La$_5$Ir$_2$Pt$_2$ (space group Cmce) / DFT (r2SCAN) / ΔE$_f$: -0.95 eV per atom
K3GdF6 (space group P21/c) / PBEsol ΔSCF, scaled to measurement / est. first 4f-to-5d transition energy of Ce(III) in absorption: 4.08 eV
LiFeO$_2$ (space group P4$_1$2$_1$2) / r2SCAN+U / shear modulus: 34 GPa / Young's modulus (Y): 91 GPa
DyPtAs (space group P6$_3$/mmc) / DFT (r2SCAN) (remark: 4f moments left out) / magnetic moment: 0.00 μ_B/atom
Pd5Hg3 (space group Cmmm) / DFT (r2SCAN) / V/N: 16.9 Å³ per atom
CaSiF6 (space group Fm-3m) / DFT (r2SCAN) / crystallographic density D$_x$: 2.48 g/cm^3 / energy relative to competing phases: -60 meV/atom / E$_{coh}$ per atom: 5.27 eV per atom; vs expt.: CaSiF6 (phase not stated): density = 2.66 g/cm³ (291 K)
Ti$_8$Sn (space group I4/mmm) / r2SCAN+rVV10 / V/N: 17.6 Å³ per atom
orthorhombic SrSnO3 (space group Pnma), (120) surface / DFT (PBEsol) / surface energy γ: 1.37 J/m2